Calculated properties

| Formula | Symmetry | System | Method | Remark | Calculated direct band gap [eV] | expt. |
|---|---|---|---|---|---|---|
| KAuS<sub>2</sub> | Cmcm, No. 63 | - | DFT (PBEsol) | - | 1.224 | - |
| Ba<sub>4</sub>SnBr<sub>10</sub> | I4/m, No. 87 | - | M06-SX | - | 4.827 | - |
| NaNbWO<sub>6</sub> | P-42<sub>1</sub>m, No. 113 | +1% (001) biaxial strain, out-of-plane dimension fixed | GLLB-SC | - | 4.715 | - |
| KO<sub>4</sub>Cl | P4<sub>2</sub>/nmc, No. 137 | - | PBE0@PBE | - | 8.395 | KO4Cl (Pnma): band gap = 6.0 eV (approximate value) |
| Zr<sub>2</sub>N<sub>2</sub>O | C2/m, No. 12 | +3% (100) biaxial strain, out-of-plane dimension fixed | HSE06 hybrid DFT | - | 3.077 | - |
| C<sub>2</sub>HgN<sub>2</sub> | I-42d, No. 122 | shear strain of +1.5% between the [110] and [001] directions | rev-vdW-DF2 | doubtful: it relaxed to a cell whose proportions differ from the given one's by over 8% | 4.581 | - |
| C<sub>10</sub>H<sub>6</sub>Al<sub>2</sub>F<sub>4</sub>N<sub>4</sub> | C2/m, No. 12 | - | mBEEF | - | 4.082 | - |
| γ-GaSe | R3m | - | DD-r²SCANH | - | 2.106 | band gap = 2.1 eV (Photoluminescence) |
| Pb<sub>2</sub>Hg<sub>3</sub>SSe<sub>4</sub> | R3m, No. 160 | - | HSE12s | doubtful: the cells may differ in a second way, such as a distortion that only some of them made, so their differences needn't come from the stated change | 1.161 | - |
| InGeS<sub>3</sub> | C2/m, No. 12 | - | vdW-DF-cx | - | 0.947 | - |
| GeI<sub>3</sub> | R-3, No. 148 | biaxial ε<sub>∥</sub> = +3%, (10-10) plane | GW (G0W0@r²SCAN) | - | 4.173 | - |
| Cu4ZrSnTe6 | Cm | - | revM11 | - | 4.541 | - |